AuInPd₂ (space group No. 25) by r2SCAN => energy of formation -0.32 eV/atom
MgTa₂Sn (space group No. 123) by SCAN (remark: doubtful: it includes the strain energy of another functional's geometry) => energy of formation 0.05 eV/atom
MgCdHgS3 (space group Cm) by LDA => energy of formation -0.81 eV/atom
MgLaAg₂Al (space group No. 119) by optB88-vdW => energy of formation -0.32 eV/atom
Cu5AgO2 (space group Cm) by r2SCAN => energy of formation -0.23 eV/atom
Li₂CaTiO₄ (space group No. 121) by r2SCAN => energy of formation -2.94 eV/atom
K₂ScInO₄ (space group No. 10) by r2SCAN+D3(BJ) => energy of formation -2.46 eV/atom
TaV5C3 (space group R3) by PBEsol => energy of formation -0.53 eV/atom
B3As2Sb (space group P3m1) by PBEsol => energy of formation 0.17 eV/atom
ilmenite-type CaPbO3 (space group R-3) by MACE-MPA-0+D3(BJ) (machine-learned potential) => energy of formation -2.03 eV/atom
HfNi₂Si₂ (space group No. 139) by r2SCAN+rVV10 => energy of formation -0.79 eV/atom
In₃GaN₄ (space group No. 160) by r2SCAN => energy of formation -0.17 eV/atom
Co₃PtAl₄ (space group No. 146) by r2SCAN => energy of formation -0.55 eV/atom
RuCuAl6 (space group Cmmm) by HSE06 (remark: doubtful: it includes the strain energy of another functional's geometry) => energy of formation -0.26 eV/atom
NbRhPtZn (space group No. 119) by r2SCAN+SOC => energy of formation -0.63 eV/atom
KBeSb (space group No. 187) by PET-MAD-S 1.6+D3(BJ) (machine-learned potential) => energy of formation -0.35 eV/atom
Mg2Cd2SSe2Te (space group Amm2) by TM (remark: doubtful: it includes the strain energy of another functional's geometry) => energy of formation -0.82 eV/atom
Au₇Si (space group No. 225) by r2SCAN => energy of formation 0.12 eV/atom
BaCaZn (space group No. 107) by r2SCAN => energy of formation -0.13 eV/atom
GaAl₃P₃As (space group No. 25) by PET-OMAD-S (machine-learned potential) => energy of formation -0.49 eV/atom
Sr₂PtCu (space group No. 160) by PBEsol => energy of formation -0.44 eV/atom
TiW₃CN₃ (space group No. 25) by r2SCAN => energy of formation -0.73 eV/atom
YScPdZn (space group No. 38) by HSE06 (remark: doubtful: it includes the strain energy of another functional's geometry) => energy of formation -0.65 eV/atom
MoIr (space group No. 123) by MS2 => energy of formation -0.30 eV/atom
Pb₃Hg₂Se₃Te₂ (space group No. 8) by HSE06 (remark: doubtful: it relaxed to a cell whose proportions differ from the given one's by over 8%) => energy of formation -0.36 eV/atom
Ca₃AsBrCl₂ (space group No. 123) by PBEsol => energy of formation -1.99 eV/atom
Hf3ZrRh2 (space group P4/mmm) by PBEsol => energy of formation -0.58 eV/atom
K3RbPd2O4 (space group Cm) by PBEsol => energy of formation -1.06 eV/atom
Ti₂Ga (space group No. 71) by RPA@r2SCAN => energy of formation -0.39 eV/atom; vs experiment: Ti2Ga (P63/mmc): formation enthalpy = -117 kJ/mol (powder, 298 K, direct synthesis calorimetry)
Rh₂Al₂Sn (space group No. 164) by HSE06 => energy of formation -0.83 eV/atom
ScGa4AlSb6 (space group P3m1) by r2SCAN => energy of formation -0.28 eV/atom
IrPtCuAl (space group No. 216) by SCAN => energy of formation -0.65 eV/atom